Crystal; Symmetry; System; Theory; Remark; Result; experiment
monoclinic C2N2NiSSe; Cm; uniaxial [010] strain of +1.5%; r²SCAN; -; net moment 0.29 μB/atom; -
orthorhombic Br3CsPb; Cmcm; +3.6% equibiaxial strain in (010); r²SCAN; -; volume 39.3 Å³/atom; unstrained Br3CsPb (Pnma): volume = 39.83 Å³/atom (diffraction)
Pt2Zn2Sn; P-3m1; -; HSE; -; calculated band gap 0.00 eV; -
tetragonal BeTe2Zn; P-4m2; uniaxial [110] strain of +0.8%; GGA-PBEsol; -; "lowest optical phonon at the zone centre (negative if imaginary) 71.71 cm⁻¹; mean electronic relative permittivity 8.234; mean lattice thermal conductivity at 300 K 20.85 W/(m K); lattice thermal conductivity across the c axis at 300 K 21.95 W/(m K); lattice thermal conductivity along the c axis at 300 K 18.64 W/(m K); mean lattice thermal conductivity at 300 K with a single isotope of each element 22.68 W/(m K)"; -
monoclinic AsBi2SbTi4; P2/m; -; HSE; -; volume 21.0 Å³/atom; -
monoclinic Ga4SSe5; Cm; -; r2SCAN+D4; -; volume 26.4 Å³/atom; -
tetragonal NbPt2Zn3; P4/mmm; -; TM; -; density of states within about 0.2 eV of the Fermi level 0.324 states/eV per atom; -
In2S3; R-3c; +1.5% shear strain between [0001] and [1-100]; PET-OMAD-S (machine-learned potential); -; "energy relative to the unstrained cell 0.302 meV/atom; shear stress 0.297 GPa"; -
ZrRuFePb; F-43m; on the lattice of ZrRuFeSn; AM05; -; calculated band gap 0.00 eV; -
orthorhombic AgCa2Rh2; Immm; -; r²SCAN; -; lowest optical phonon at the zone centre (negative if imaginary) 68.92 cm⁻¹; -
hexagonal Al4Ca3Sn2; P-62m; -; r2SCAN+rVV10; -; calculated band gap 0.00 eV; -
orthorhombic PtSSi; Pca21; -; SevenNet-0+D3(BJ) (machine-learned potential); -; lowest optical phonon at the zone centre (negative if imaginary) 70.68 cm⁻¹; -
triclinic Hf3O8Zr; P1; -; GGA-PBEsol; -; static permittivity 23.2; -
Zn5CdTe5Se; Cm; -; PET-MAD-S 1.6 (machine-learned potential); -; "shear modulus (Hill average) 21.91 GPa; Young's modulus (Hill average) 56.79 GPa; highest zone-centre vibration of the computed cell 194.1 cm⁻¹; energy of mixing from Cd6Te5Se and Zn6Te5Se in the Cm structure 11.76 meV/atom; Poisson's ratio (Hill average) 0.296; longitudinal speed of sound in a polycrystal 3.674 km/s"; -
cubic I6K2Te; Fm-3m; -; r2SCAN+D3(BJ)-ATM; -; energy of formation -1.07 eV/atom; -
orthorhombic Ca2NO3Ta; Cmcm; lattice parameters set to Sr2TaNO3 values; GGA-PBEsol; without LO-TO splitting; top optical phonon 989 cm-1; -
rhombohedral Al2Ga3In2Sb7; R3m; -; GGA-PBEsol; without LO-TO splitting; top optical phonon 316 cm-1; -
trigonal Pt3S3SeTe2; P3m1; -; rVV10; -; volume 21.6 Å³/atom; -
monoclinic I2O2Pb2Sr; C2/m; -; r2SCAN+rVV10; -; energy of formation -1.71 eV/atom; -
monoclinic In2Se3; Cm; -; rVV10; -; highest zone-centre vibration of the computed cell 198.3 cm⁻¹; -
Ag2Cu3; R-3m; -; r²SCAN; -; energy of formation 0.19 eV/atom; -
delafossite PdCoO2; R-3m; +3.6% shear strain between [11-20] and [0001]; OFR2; -; "density of states within about 0.2 eV of the Fermi level 0.166 states/eV per atom; mean Fermi velocity 5.116 10⁵ m/s"; -
BaLaPd2Sb2; P-3m1; -; HSE; -; bulk modulus 67 GPa; -
V3Co6Zn2Ga; Immm; -; PET-OMat-S (machine-learned potential); -; bulk modulus 193 GPa; -